EuIrAl₄Si₂ in #123 by r2SCAN+U => Curie Weiss temperature -8.0 K; vs expt.: Curie-Weiss temperature = 3 K (for Eu, in the basal plane, from the magnetic susceptibility, on a single crystal)
wolframite-type GaTaO4 in P2/c, interstitial Ga, in the growth that favours it most by r2SCAN with HSE06 band edges (remark: further charges may be stable) => formation energy with Fermi level in mid gap -0.58 eV
MnZrSe4 in C2/m by r2SCAN+SOC => magnetic anisotropy constant 0.038 MJ/m³, magnetic anisotropy energy 0.033 meV per magnetic atom
Zr₄TaC₄ in #87 by r²SCAN => resistivity times mean free path along worst axis 19.1 ×10⁻¹⁶ Ω m²
hexagonal perovskite Ba₅Ta₄O₁₅, Oᵢ center, Δμ at the growth limit of lowest defect ΔHf by r2SCAN with HSE06 band edges => formation energy with Fermi level at valence band top (charge +4) -0.78 eV, formation energy with Fermi level at valence band top (charge +3) -0.41 eV, formation energy with Fermi level at valence band top (charge +2) 0.35 eV
BaCuTeF in P4/nmm, on the r2SCAN structure by G0W0@HSE06 => calculated least direct gap 2.54 eV; vs expt.: band gap = 2.3 eV (298 K, bulk sample)
CuSeO₄ in #2, T = 300 K by r²SCAN => frequency below which heat is carried in 100 nm grains (50%) 72 cm-1, frequency below which heat is carried in 100 nm grains (90%) 219 cm-1
monolayer HfSe2 on Ag(100) by r2SCAN+rVV10 => change of vacuum level on adding the sheet 0.590 eV
SrPt₂AlSn in #129 by r²SCAN => quadrupole coupling size (Al) 0.253 MHz, highest NQR line (Al) 0.076 MHz
MgCu₂ in #227 by OFR2 => elastic constant C33 150 GPa, elastic constant C44 50.7 GPa, elastic constant C66 50.7 GPa; vs expt.: C44 = 42.3 GPa
CsHgF5 in Imma by r²SCAN => field gradient Vzz (Hg) -28.5 ×10²¹ V/m², field gradient's asymmetry (Hg) 0.05
Cs₂PdI₂Br₄ in #139 by r2SCAN+SOC (remark: The undoped crystal's own electrons and holes change the coefficient by 10 μV/K or more up to 10¹⁹ per cm³ at 600 K and up to 10²⁰ at 900 K, and the second set's often at heavier doping and lower temperature too. Those values, of which some even have their sign reversed, hang on the gap, and on giving electrons and holes the same relaxation time. r2SCAN usually makes a gap too narrow. HSE06 gives these bands a gap of 1.02 eV) => undoped Seebeck coefficient (a, 300 K) 143 μV/K
TiFeRh6 in P4/mmm by r2SCAN+SOC => magnetic anisotropy constant 0.060 MJ/m³, magnetic anisotropy energy 0.041 meV per magnetic atom
Sr3Np2PuN6 in C2/m by HSE06 => calculated least direct gap 0.76 eV
Sc2Ir4GaAl in P4/mmm by r²SCAN => field gradient Vzz (Ir) 0.79 ×10²¹ V/m², field gradient's asymmetry (Ir) 0.98, quadrupole coupling size (Ir) 15.6 MHz, highest NQR line (Ir) 8.99 MHz
Co₅MnSe₈ in #216 by r²SCAN => mean field temperature 324 K, Curie Weiss temperature -131 K, spin wave stiffness 1030 meV Å², exchange stiffness 3.2 pJ/m